Calculated properties

r2SCAN+SOC predicts that the N_i× defect in Nb5Mo5Si6 in P1 (32-atom cell, μ_i = μ_i(pure element)) (remark: doubtful: it includes the strain energy of another functional's geometry) has a formation energy of 0.90 eV. PBEsol predicts that the As_Se defect in SnSSe in I2_12_12_1 (10% As-doped) (remark: doubtful: it relaxed to a cell whose proportions differ from the given one's by over 8%) has a calculated largest eigenvalue gap in the neighborhood of the Fermi level of 0.405 eV and a calculated HOMO-LUMO energy gap ΔE_HL of 0.405 eV. Experimentally, SnSSe (alloy, P-3m1) has a band gap of 1.59 eV (nanostructure, diffuse reflectance). HSE12s predicts that a (100)-oriented surface of ScNi2Al2 in P4/nmm (film 7.6 angstroms in thickness) has a work function Φ of 4.11 eV. PBEsol predicts that the Zr_U defect in UCuSb in P6_3/mmc (substituted fraction x = 1/12) has a substitution energy of -0.62 eV. LDA gives HfH2S2 in C2/m a B_0 of 27 GPa. HISS predicts that Ti2FeIr2PdZnGa in I2_12_12_1 has a calculated band gap of 0.00 eV. MACE-MPA-0 (machine-learned potential) predicts that CuIrS2 in P2/m has a V/N of 17.1 A^3/atom. MS-PBEl predicts that the Mg_i× defect in MgCd7S4Se4 in P1 (32 atoms per supercell) has a calculated largest eigenvalue gap in the neighborhood of the Fermi level of 0.936 eV and a calculated HOMO-LUMO energy gap ΔE_HL of 0.293 eV. PET-OMat-S+D3(BJ) (machine-learned potential) gives the Cl_S defect (site 3 of 4) in WSnS4 in P-3m1 (substituted fraction x = 1/24) a substitution energy of 0.62 eV. PBEsol gives the (110) surface of MgYAuCu in F-43m (7.1 Å film) a work function Φ of 3.37 eV. r2SCAN+rVV10 gives the (110) surface of LaPSe in Pnma (10.3 Å film) a surface formation energy of 0.89 J/m2. r2SCAN+D4 gives a neutral Zn vacancy (site 3 of 3) in KNaZn3O4 in Cm (27-atom cell) a net magnetic moment of the simulation cell (spin only) of 1.99 Bohr magnetons and a maximum site-projected spin moment of 0.698 Bohr magnetons. r²SCAN gives MnCo4Ga5 in P4/mmm (remark: doubtful) a B_0 of 148 GPa. PBEsol predicts that the V_Si× defect (4-fold site) in Y2Pt4GeSi3 in P-4m2 (30 atoms per supercell) has an electronic DOS in a window of about ±0.4 eV centered on the Fermi energy of 0.496 states/eV per atom. PBEsol predicts that Ra2TlTaO6 in Fm-3m has a calculated band gap of 2.28 eV. PBEsol predicts that a (10-10)-oriented surface of IrAlF6 in R-3 (film 4.3 angstroms in thickness) has an ionization energy of 7.23 eV.